DFT results

1. rhombohedral Bi2S3 in R-3m, biaxial ε∥ = -0.75%, (0001) plane: r²SCAN+D4 volume 26.1 Å³/atom; vs measured: unstrained Bi2S3 (Pnma): volume = 25.11 Å³/atom (diffraction)
2. tetragonal GaMn in P4/mmm, keeping the TiGa lattice: PBE net magnetic moment 1.46 μB/atom
3. orthorhombic Zn6B2C3O3 in Pmm2: optB86b-vdW (remark: doubtful: it includes the strain energy of another functional's geometry) formation energy -0.13 eV/atom
4. tetragonal OsCaO2Te in P4/mmm: RPBE (remark: doubtful: it includes the strain energy of another functional's geometry) formation energy -0.70 eV/atom